Calculated properties

Calculations on AlGa<sub>3</sub>GeO<sub>8</sub> (Cm, No. 8) with r2SCAN (remark: without LO-TO splitting) yield a highest zone-center phonon of 832 cm-1.
Calculations on HfNbTa<sub>2</sub>Ge<sub>2</sub> (Cmcm, No. 63) with HSE06 (remark: doubtful: the cell and its end members may not have kept one structure) yield an energy of mixing from HfTaGe and NbTaGe in the I4/mmm structure of -7.007 meV/atom.
Calculations on YCuSe2 (C2/m) (on the lattice of ScCuSe2) with LDA yield a calculated band gap of 0.31 eV.
With HSE06, we obtain for CoPt8 (I4/mmm) (at 15 GPa) a density of states within about 0.2 eV of the Fermi level of 0.598 states/eV per atom, a spin polarisation near the Fermi level of 3.75 % and a largest spin moment on one atom of 2.481 μB.
With WC, we obtain for SbScF<sub>6</sub> (R-3, No. 148) (remark: without LO-TO splitting) a highest zone-center phonon of 549 cm-1.
Calculations on Ti<sub>2</sub>MoS<sub>4</sub>Se<sub>2</sub> (P-6m2, No. 187) with MS0 yield a density of states within about 0.2 eV of the Fermi level of 0.362 states/eV per atom.
Calculations on ilmenite-type zinc metastannate (R-3, No. 148) (ε_[0001] = +2.4%, uniaxial) with optB88-vdW yield a calculated smallest direct gap of 1.409 eV. In experiments on unstrained ZnSnO3 (R-3), the optical gap is 3.7 eV (at an unstated temperature, by optical absorption).
With r2SCAN, we obtain for CaIn2O4 (Cmcm) (remark: without LO-TO splitting) a highest zone-center phonon of 633 cm-1.
Calculations on Ti<sub>6</sub>CoSe<sub>2</sub> (P-62m, No. 189) with mBEEF yield a formation energy of -0.67 eV/atom.
Calculations on Ge4SSeTe2 (R3m) (-1.5% biaxial strain in the (0001) plane) with PET-OMat-S (machine-learned potential) yield a lowest optical phonon at the zone centre (negative if imaginary) of 40.64 cm⁻¹.
Calculations on CuAgCdGeS2Te2 (C2) with mTASK (remark: doubtful) yield a hole mass (harmonic mean over directions) of 0.329 m_e.
With r2SCAN, we obtain for Ag2HgSnS2Se2 (Fmm2) (-2.4% biaxial strain in the (001) plane) (remark: without LO-TO splitting) a highest zone-center phonon of 324 cm-1.